DFT results

Within Stillinger-Weber (force field), HgZn<sub>3</sub>Se<sub>2</sub>Te<sub>2</sub> (Pmm2, no. 25) is found to have a volume of 27 Å³/atom.
Within PET-OMAD-S+D3(BJ) (machine-learned potential), Bi8Te9 (R-3m) (+2% biaxial strain in the (0001) plane) is found to have a volume of 32 Å³/atom. In experiments on unstrained Bi8Te9 (R-3m), the volume is 34.02 Å³/atom (diffraction).
Within PBE+U, EuLaCo<sub>2</sub>Ge<sub>4</sub> (Immm, no. 71) is found to have a volume of 19 Å³/atom.
Within PBE, Ge<sub>5</sub>Si<sub>9</sub> (R3m, no. 160) is found to have a volume of 21 Å³/atom.
Within PBEsol, 2H-silicon (-0.5% biaxial strain in the (10-10) plane) is found to have a volume of 20 Å³/atom. As measured, unstrained Si (Fd-3m) has a volume of 20.02 Å³/atom (298 K, diffraction).
δ-Pd2Al3 (P-3m1) (+1.5% biaxial strain in the (11-20) plane) was studied in PBEsol, where its volume equals 16 Å³/atom.
trigonal Te (P3121) (-2% biaxial strain in the (0001) plane) was studied in PBEsol+D3(BJ), where its volume equals 29 Å³/atom. In experiments on unstrained Te (P3121), the volume is 33.94 Å³/atom (diffraction).
Within PBE, BST50 (P4/mmm, no. 123) is found to have a volume of 13 Å³/atom.
Na<sub>5</sub>AgF<sub>6</sub> (P2/m, no. 10) was studied in PBE, where its volume equals 13 Å³/atom.
Within SevenNet-l3i5 (machine-learned potential), Mn<sub>3</sub>SnC (Pm-3m, no. 221) is found to have a volume of 12 Å³/atom.
Within PBEsol+SOC, AuBe (R-3m) is found to have a volume of 13 Å³/atom. In experiments on AuBe (P213), the volume is 12.71 Å³/atom (diffraction).
alpha-Ti (P63/mmc) was studied in PBE, where its volume equals 17 Å³/atom. In experiments on it, the volume is 17.66 Å³/atom (diffraction).
Within PBEsol, zinc-blende aluminum arsenide (+0.5% biaxial strain in the (001) plane) is found to have a volume of 24 Å³/atom. As measured, unstrained AlAs (F-43m) has a volume of 22.67 Å³/atom (diffraction).
Zr<sub>4</sub>CN<sub>3</sub> (Cmmm, no. 65) was studied in LDA, where its volume equals 12 Å³/atom.
Within MACE-MPA-0 (machine-learned potential), CdSiN2 (R3m) is found to have a volume of 13 Å³/atom.
Within PBEsol, Sc<sub>5</sub>GaN<sub>6</sub> (C2/m, no. 12) is found to have a volume of 11 Å³/atom.
Within PBE, CoNi<sub>3</sub>Sn<sub>4</sub> (R3, no. 146) is found to have a volume of 16 Å³/atom.
Within PBE+U, Mg3GdNi8 (R3m) is found to have a volume of 14 Å³/atom.
Sr<sub>2</sub>ZrSnO<sub>6</sub> (P4/m, no. 83) (-1% biaxial strain in the (110) plane) was studied in PBEsol, where its volume equals 13 Å³/atom.
Within PBE, NaSb (P4/mmm, no. 123) is found to have a volume of 26 Å³/atom. Experiment gives NaSb (P21/c) a volume of 29.80 Å³/atom (diffraction).
Within PBEsol, Al<sub>4</sub>PSb<sub>3</sub> (Pmm2, no. 25) (+1% biaxial strain in the (001) plane) is found to have a volume of 27 Å³/atom.
Within PET-OMat-S (machine-learned potential), Ge<sub>2</sub>SiN<sub>4</sub> (Pm, no. 6) is found to have a volume of 12 Å³/atom.
TiZrO<sub>4</sub> (Cmmm, no. 65) was studied in SevenNet-l3i5 (machine-learned potential), where its volume equals 12 Å³/atom.
Within CHGNet 0.3.0 (machine-learned potential), Ni<sub>2</sub>GeSi (P2<sub>1</sub>/m, no. 11) (-1.2% uniaxial strain along [100]) is found to have a volume of 13 Å³/atom.
Within PBE+D3(BJ), WMo<sub>3</sub>S<sub>5</sub>Se<sub>3</sub> (Pm, no. 6) (+1% uniaxial strain along [010]) is found to have a volume of 18 Å³/atom.
Within PET-OMat-S (machine-learned potential), LuAu<sub>3</sub>Al<sub>7</sub> (R-3c, no. 167) (-1% uniaxial strain along [11-20]) is found to have a volume of 18 Å³/atom. In experiments on unstrained LuAu3Al7 (R-3c), the volume is 17.52 Å³/atom (diffraction).
Tl<sub>2</sub>SbCl (P-6m2, no. 187) was studied in rev-vdW-DF2, where its volume equals 31 Å³/atom.
Within SevenNet-0 (machine-learned potential), SnSb<sub>7</sub> (R3m, no. 160) (+0.5% uniaxial strain along [11-20]) is found to have a volume of 32 Å³/atom.
gallium nitride (P-6m2, no. 187) was studied in PBEsol, where its volume equals 10 Å³/atom. Experimentally, GaN (P63mc) has a volume of 11.52 Å³/atom (diffraction).
K2AgInF6 (Fm-3m) was studied in PET-OMat-S+D3(BJ) (machine-learned potential), where its volume equals 18 Å³/atom.
TiSiSb<sub>2</sub>O (Cm, no. 8) was studied in PBE, where its volume equals 22 Å³/atom.
MnVO<sub>3</sub>F (Cmcm, no. 63) was studied in PBE+U, where its volume equals 11 Å³/atom.